Computed values

With r²SCAN+D3(BJ), we obtain for a 2D slab of BiTe$_{3}$V (fixed BiSbTe$_{3}$ cell) a magnetization M of 0.40 μB/atom.

Calculations on GeSiO4 [I-4] (-2.4% biaxial strain in the (110) plane) with r²SCAN yield a c of 7.280 Å, a calculated density of 3.083 g cm⁻³, an avg. NN distance r$_{NN}$ of 1.640 Å, a minimum first-shell distance around Si of 1.620 Å, a maximum first-shell bond length around silicon of 1.621 Å and a lattice strain perpendicular to the (110) planes of 1.193 %.

With PBEsol, we obtain for As$_{2}$GeMg [Pna2$_{1}$, No. 33] an electron band mass of 0.08 m₀.

Calculations on O$_{2}$Sn [P3$_{2}$21, No. 154] with PBE yield a total (electronic + ionic) dielectric constant of 7.6. In the lab, O2Sn (P42/mnm) shows a static permittivity of 12.6.

With SevenNet-l3i5 (machine-learned potential), we obtain for CuInSe$_{2}$ [Pmn2$_{1}$, No. 31] a mean atomic volume of 25.6 Å3/atom. In experiments on CuInSe2 (I-42d), the volume is 24.24 Å³/atom (diffraction).

With PBEsol, we obtain for NbO$_{2}$ [Fm-3m, No. 225] (at 6 GPa) an a-axis length of 4.903 Å, a calculated density of 7.040 g cm⁻³, an avg. NN distance r$_{NN}$ of 2.123 Å and an average nearest-neighbor distance at the 8-coordinate Nb site of 2.123 Å. When NbO2 (I41/a) at ambient pressure is measured, the density is 5.9 g/cm³ (X-ray).

Calculations on ordered ZnSe$_{0.5}$S$_{0.5}$ [P-4m2, No. 115] ((001) in-plane biaxial strain of -1%) with PBE yield a lowest zone-centre optic mode frequency (negative when imaginary) of 67.26 cm-1.

With r²SCAN+rVV10, we obtain for fcc Ni a magnetization M of 0.72 μB/atom. Experiment gives it a saturation moment per atom of 0.6 μB (bulk).